compound	symmetry	case	method	atomic volume [Å³ per atom]	measured
Sr5S4Se	C2/m	-	GGA-PBEsol	27.2	-
A15 AuTi3	-	-	r²SCAN	16.5	volume 16.54 Å³/atom (diffraction)
Hg3Cd3Se2Te4	Cm	+1.2% uniaxial strain along [010]	GGA-PBEsol	32.4	-
Hg2SeTe	Pmmn	-	GGA-PBEsol	25.0	-
Ir3Cu3V2	P-6m2	-	r²SCAN+SOC	13.0	-
Sn2Pb2Se2STe	Pmmm	-	GGA-PBEsol	27.9	-
Al3Ru3W2	Amm2	-	r²SCAN+SOC	14.4	-
AlB2-type HfB2	P6/mmm	-	r²SCAN	9.9	volume 9.90 Å³/atom (diffraction)
YLaAg4	F-43m	-	HSEsol	21.9	-
ScAuIn5	P4/mmm	-	r²SCAN	23.4	-
ZnCuNiMg	F-43m	-	r²SCAN	13.0	-
CdNbAu2	P4/mmm	-	optB86b-vdW	18.0	-
CrSi2-type TaGe2	-	at 15 GPa	GGA-PBEsol	14.6	TaGe2 (P6222) at ambient pressure: volume 15.79 Å³/atom (diffraction)
Pt2SSe	P-4m2	-	r²SCAN	20.1	-
SnInCu2Au2	I4mm	-	HSE	18.1	-
Sn3SrO4	P-62c	-	r²SCAN+D3(BJ)-ATM	17.9	-
InO	I4/mmm	-	PBEsol+D3	17.8	-
Pt3NiSi8	Pm-3m	-	r²SCAN+rVV10	15.2	-
VH	Cccm	-	DFT-LDA	7.5	-
Nb2Ta	Fd-3m	-	PET-OMAD-S (machine-learned potential)	18.1	-
AlGa2SbTe3	Cm	-	PET-OMAD-S (machine-learned potential)	30.3	-
B7N4Sb3	I-4m2	-	SCAN+rVV10	11.0	-
MoRu4Nb	P-6m2	-	GGA-PBEsol	14.4	-
Zn7Se4S2Te	Cm	-	r²SCAN	22.5	-
Nb4Zr4SiGe3	I4mm	-	GGA-PBEsol	18.1	-
Pb5ZnSe6	C2/m	-	MACE-MPA-0 (machine-learned potential)	28.4	-
GeSiC2	P-4m2	-	WC	11.1	-
YbCs2Cl4	I4/mmm	+0.75% biaxial strain in the (001) plane	DFT-LDA	32.5	-
BeZnSe2	I-42d	-	r²SCAN	19.8	-
ZnHgSeTe	I212121	at 8 GPa	GGA-PBEsol	24.9	-
AuLa2	Fm-3m	-	DFT-LDA	31.1	-
Sr2Sn2AsP	Pm	-	vdW-DF2	32.1	-